First-principles data

Within DFT (r2SCAN), Cd4BeTe5 in Imm2 is found to have a volume of 32 Å³ per atom. Within hybrid DFT (HSE06), Fr2K2OBr2 in I4/mmm is found to have a formation energy of -1.5 eV per atom. InGa₃Te₃Se in P3m1, No. 156 was studied in PET-OMat-S+D3(BJ) (machine-learned potential), where its volume equals 30 Å³ per atom. Within DFT (r2SCAN), V₂Ru in P3̄m1, No. 164 is found to have a volume of 13 Å³ per atom. Mo₃Ag in Pm3̄n, No. 223 was studied in DFT (r2SCAN), where its lowest optical phonon at the zone centre (negative if imaginary) equals 101.2 cm⁻¹. hafnon (hafnium(IV) silicate) (external pressure of 5 GPa) was studied in DFT (PBEsol), where its calculated smallest direct gap equals 5.890 eV. NaBaAgSnSe₄ in I4̄, No. 82 was studied in DFT (r2SCAN), where its volume equals 29 Å³ per atom. Within SevenNet-0 (machine-learned potential), Mg₃CaO₄ in Pmmm, No. 47 is found to have a formation energy of -2.7 eV per atom. Within SevenNet-l3i5 (machine-learned potential), Li₃LaSb₂ in P3̄m1, No. 164 (fixed Li₃LaBi₂ cell) is found to have a lowest optical phonon at the zone centre (negative if imaginary) of 65.16 cm⁻¹. MgZrIrCo in F-43m (+3% biaxial strain in the (110) plane) was studied in DFT (PBEsol) (remark: without LO-TO splitting), where its highest zone-center phonon equals 320 cm⁻¹. SrCa₂As₂ in P3̄m1, No. 164 was studied in DFT (PBEsol), where its hole mass (harmonic mean over directions) equals 0.496 m_e, its shear modulus (Hill average) equals 21.73 GPa, its Young's modulus (Hill average) equals 55.07 GPa, its elastic constant C11 equals 72.21 GPa and its elastic constant C12 equals 32.52 GPa. TiAgCu₄ in F4̄3m, No. 216 was studied in DFT (PBEsol), where its formation energy equals -0.1 eV per atom. NaMgSb in P4/nmm, No. 129 was studied in DFT (PBEsol), where its volume equals 27 Å³ per atom. When it is measured, the volume is 27.57 Å³/atom (diffraction). Within hybrid DFT (HSE06), Cu3N in P6322 is found to have a calculated band gap of 0.0 eV. In the lab, Cu3N (anti-ReO3, Pm-3m) shows an optical gap of 1.92 eV (UV-vis absorption). Within DFT (PBEsol), NaTlSSe in I2₁2₁2₁, No. 24 (remark: doubtful) is found to have a static dielectric constant of 11. W2Ru in Cmmm was studied in DFT (PBEsol) (remark: without LO-TO splitting), where its highest zone-center phonon equals 217 cm⁻¹.